Simulation summary

According to PBEsol, Si (elemental silicon) in P2<sub>1</sub>/m (4 GPa) has a cell volume per atom of 19.7 Å³/atom. When Si (Fd-3m) at ambient pressure is measured, the volume is 20.02 Å³/atom (298 K, diffraction).
At the r2SCAN level, ZnPtSn in F-43m shows a DOS near E<sub>F</sub> (about ±0.2 eV) of 0.362 states/eV per atom, a Fermi-surface average of v<sub>F</sub> of 11.46 10⁵ m/s, an intraband plasma frequency ω<sub>p</sub> (isotropic average) of 8.116 eV and a direction-averaged resistivity scaling figure of merit (ρ<sub>0λ</sub>) of 8.807 10⁻¹⁶ Ω m².
At the GAM level, Sc<sub>3</sub>Au<sub>2</sub>Sn<sub>3</sub> in P-62m shows a DOS near E<sub>F</sub> (about ±0.2 eV) of 0.576 states/eV per atom.
According to PBEsol, MgHe<sub>2</sub>TiF<sub>6</sub> in Fm-3m (remark: doubtful) has an average electron effective mass of 5.64 m₀.
At the r2SCAN level, ScGaAl<sub>3</sub>As<sub>5</sub> in Imm2 shows a cell volume per atom of 23.9 Å³/atom.
According to HSE03, RbCuS in P6<sub>3</sub>/mmc has a lowest ω<sub>opt</sub>(Γ) (< 0 if imaginary) of 58.86 cm-1.
According to PBEsol, TiTaSb in I4/mmm (under +3.6% shear between [001] and [110]) has a DOS near E<sub>F</sub> (about ±0.2 eV) of 0.622 states/eV per atom, a strain-induced change in total energy of 2.399 meV atom⁻¹ and a σ<sub>shear</sub> of 1.149 GPa.
According to HSE06, Pb<sub>2</sub>ZnSn<sub>3</sub>S<sub>6</sub> in C2/m has a computed smallest valence-to-conduction band gap at the same k-point of 0.855 eV.
At the MACE-MPA-0 (machine-learned potential) level, Pd<sub>5</sub>Hg in C2/m shows a maximum zone-centre vibrational frequency of the computational cell of 188.7 cm-1.
According to EAM (force field), Au2Ag3 in R-3m has a lowest ω<sub>opt</sub>(Γ) (< 0 if imaginary) of 32.22 cm-1.
According to PBEsol, Li2TiCrS4 in P2/m has a lowest ω<sub>opt</sub>(Γ) (< 0 if imaginary) of 27.43 cm-1.
At the OFR2 level, Nb<sub>2</sub>Ru in I4/mcm shows a DOS near E<sub>F</sub> (about ±0.2 eV) of 1.047 states/eV per atom.
At the HSE06 level, α-TiCu<sub>4</sub> (remark: without LO-TO splitting) shows a highest optical phonon frequency at Γ of 266 cm-1.
According to PBEsol, LaTaN<sub>2</sub>O in Ima2 has a lowest ω<sub>opt</sub>(Γ) (< 0 if imaginary) of 24.96 cm-1, an average ε<sub>∞</sub> of 10.46 and a directionally averaged long-wavelength refractive index of 3.234.
At the PBEsol level, CrC<sub>2</sub> in P6<sub>4</sub>22 (remark: doubtful) shows a DOS near E<sub>F</sub> (about ±0.2 eV) of 0.506 states/eV per atom.
At the mBEEF level, orthorhombic perovskite lanthanum yttriate (+2.4% isotropic strain within the (001) plane) shows a computed smallest valence-to-conduction band gap at the same k-point of 4.830 eV.
At the HSE06 level, Mo2C in P-3m1 shows a cell volume per atom of 12.3 Å³/atom.
According to r2SCAN, InAlSe<sub>3</sub> in R3c has a crystallographic density D<sub>x</sub> of 5.479 g/cm3, an average distance from each atom to its closest neighbor of 2.564 angstrom, a unit-cell parameter a of 6.670 angstrom, a c of 17.87 angstrom and an average distance from the Se site to its 4 nearest neighbors of 2.670 angstrom.
According to r2SCAN, ZnTi<sub>5</sub> in P-6m2 has a DOS near E<sub>F</sub> (about ±0.2 eV) of 0.849 states/eV per atom, an intraband plasma frequency ω<sub>p</sub> (isotropic average) of 3.358 eV, a bare in-plane plasma frequency ω<sub>p</sub>,ab of 3.895 eV, a Drude ħω_p (c-axis component) of 1.867 eV, a direction-averaged resistivity scaling figure of merit (ρ<sub>0λ</sub>) of 15.47 10⁻¹⁶ Ω m² and a resistivity–mean free path product in the basal plane of 11.64 10⁻¹⁶ Ω m².
According to MACE-MPA-0 (machine-learned potential), Sc<sub>4</sub>RhPd<sub>3</sub> in P4/mmm has a K<sub>0</sub> of 108 GPa.
At the LDA level, FeRuB2 in Imm2 shows a DOS near E<sub>F</sub> (about ±0.2 eV) of 0.432 states/eV per atom and a Fermi-surface average of v<sub>F</sub> of 4.079 10⁵ m/s.
At the PBEsol level, MnS<sub>2</sub> (manganese disulphide) in Pa-3 shows a lowest ω<sub>opt</sub>(Γ) (< 0 if imaginary) of 154.2 cm-1.
According to LDA, Hf<sub>4</sub>AlC<sub>2</sub>As in P-6m2 has a DOS near E<sub>F</sub> (about ±0.2 eV) of 0.442 states/eV per atom.
At the PBEsol level, La<sub>6</sub>CuAuGa<sub>4</sub> in I4/mmm shows a cell volume per atom of 25.2 Å³/atom.